{"compound": "C5H6IN3O2", "space_group": "P2_12_12_1", "system": "under 0.5 GPa", "method": "HSE06+D3(BJ)", "remark": "doubtful", "harmonic mean of the directional hole effective masses [m_0]": 6.686}
{"compound": "Hg2Mg3Se3Te2", "space_group": "Cm", "method": "DFT-PBEsol", "formation energy from the elements [eV/atom]": -0.68}
{"compound": "Ni2Rh3", "space_group": "R-3m", "method": "DFT-r2SCAN", "mass density [g cm⁻³]": 11.12, "average nearest-neighbor distance [Å]": 2.541, "cell length a [Å]": 2.641, "unit-cell edge length c [Å]": 31.61, "average of the 12 shortest interatomic distances from the Ni site [Å]": 2.578}
{"compound": "Ca2NSbZn", "space_group": "P2_1/m", "method": "DFT-PBEsol", "average volume per atom [A^3/atom]": 21.3}
{"compound": "Al2LaPt4", "space_group": "I4/mmm", "method": "BEEF-vdW", "average volume per atom [A^3/atom]": 18.0}
{"compound": "CuHf5Mn4", "space_group": "P4/mmm", "system": "[110] axis strained uniaxially by -1.2%", "method": "MACE-MPA-0 (machine-learned potential)", "average volume per atom [A^3/atom]": 16.1}
{"compound": "Ag2Cl6Te", "space_group": "R-3", "system": "R-3 ordered phase, 67% dissimilar pairs", "method": "r2SCAN+D3(BJ)", "cell length a [Å]": 6.756, "unit-cell edge length c [Å]": 17.04, "mass density [g cm⁻³]": 4.112, "average nearest-neighbor distance [Å]": 2.580}
{"compound": "MoPt2Se5Te", "space_group": "P3m1", "method": "DFT (LDA)", "remark": "doubtful: it includes the strain energy of another functional's geometry", "formation energy from the elements [eV/atom]": -0.26}
{"compound": "C7H9NO2S", "space_group": "P1", "system": "+0.75% (100) biaxial strain", "method": "r2SCAN+D3(BJ)", "computed bandgap energy [eV]": 4.36}
{"compound": "Ga3In3P2Sb4", "space_group": "Cm", "method": "PET-OMAD-S (machine-learned potential)", "average volume per atom [A^3/atom]": 28.3}
{"compound": "Al4NiRu3", "space_group": "Cmmm", "method": "r2SCAN-L", "computed bandgap energy [eV]": 0.00}
{"compound": "C4H11NO2", "space_group": "P2_1/c", "system": "under 1.5 GPa", "method": "r2SCAN+D3(BJ)", "maximum first-shell C–neighbour separation r_max [Å]": 1.525, "volumetric change [%]": -8.412}
{"compound": "AsAuCa", "space_group": "P-6m2", "system": "[1-100] axis strained uniaxially by -2.4%", "method": "DFT-PBEsol", "electronic density of states near the Fermi level (within about 0.2 eV) [states/eV per atom]": 0.294, "mean Fermi velocity ⟨vF⟩ [10⁵ m/s]": 4.628, "strain-induced change in total energy [meV per atom]": 4.158, "uniaxial tensile stress (negative in compression) [GPa]": -2.632}
{"compound": "ScGaO3", "space_group": "Pmn21", "method": "DFT-HSE06", "computed bandgap energy [eV]": 4.78}
{"compound": "Br2Cl4CsRb", "space_group": "R-3m", "method": "MS0", "average volume per atom [A^3/atom]": 33.2}
{"compound": "Ag4AuCuTa2Te8", "space_group": "I-4m2", "method": "DFT-r2SCAN", "remark": "doubtful", "CBM effective mass [m_0]": 0.98}
{"compound": "triclinic CaGe2O5", "system": "-2.25% (001) biaxial strain", "method": "M06", "computed bandgap energy [eV]": 5.57}
{"compound": "AlB2-type chromium diboride", "method": "DFT-HSE06", "elastic tensor component C13 [GPa]": 65.44, "elastic tensor component C33 [GPa]": 395.6, "elastic tensor component C44 [GPa]": 169.5, "maximum spin magnetic moment on a single atom [μB]": 2.470, "Poisson's ratio (Hill)": 0.147, "polycrystalline longitudinal sound velocity [km/s]": 10.03, "measured": "C13 = 119.7 GPa (single crystal, 300 K, rectangular parallelepiped resonance), C33 = 343.3 GPa (single crystal, 300 K, rectangular parallelepiped resonance), C44 = 143.1 GPa (single crystal, 300 K, rectangular parallelepiped resonance), ordered moment = 0.5 μB (for Cr, in a cycloidal order, by neutron scattering, on a very thin sample), Poisson's ratio = 0.207 (300 K, Hill average of measured elastic constants)"}
{"compound": "YLuSc2O6", "space_group": "P-3m1", "method": "MACE-MPA-0 (machine-learned potential)", "formation energy from the elements [eV/atom]": -3.70}
{"compound": "F6InNiTl", "space_group": "P312", "method": "PBEsol+DMFT", "maximum long-time d-shell magnetic moment in the paramagnetic phase [μB]": 1.932, "largest equal-time local magnetic moment of any d shell [μB]": 1.949}
{"compound": "Ga3InLa4O12", "space_group": "P-1", "method": "r2SCAN+rVV10", "CBM effective mass [m_0]": 0.51}
{"compound": "yavapaiite-type GeO8P2Sr", "space_group": "C2/m", "method": "DFT-r2SCAN", "minimum first-shell coordination distance d_min of P [Å]": 1.504, "maximum first-shell P–neighbour separation r_max [Å]": 1.556}
{"compound": "CrRh10V", "space_group": "Imm2", "method": "DFT-PBEsol", "cell length a [Å]": 8.041, "lattice parameter b [Å]": 8.510, "unit-cell edge length c [Å]": 4.642, "mass density [g cm⁻³]": 11.83, "average nearest-neighbor distance [Å]": 2.621}
{"compound": "alpha-Sn", "space_group": "Fd-3m", "method": "PET-OMat-S (machine-learned potential)", "empirical-model Hv [GPa]": 2.653, "polycrystalline longitudinal sound velocity [km/s]": 3.271, "transverse elastic wave velocity in the polycrystal [km/s]": 1.812, "Debye temperature from elastic wave velocities [K]": 180.6, "measured": "Debye temperature = 210 K (gray, calorimetric, low-temperature limit); Sn (I41/amd): Knoop hardness = 7.1 kgf/mm², or 0.0696 GPa (100 g load, mechanically polished), longitudinal speed of sound = 3320 m/s (298 K, rolled), transverse speed of sound = 1.67 km/s (293 K, isotropic solid)"}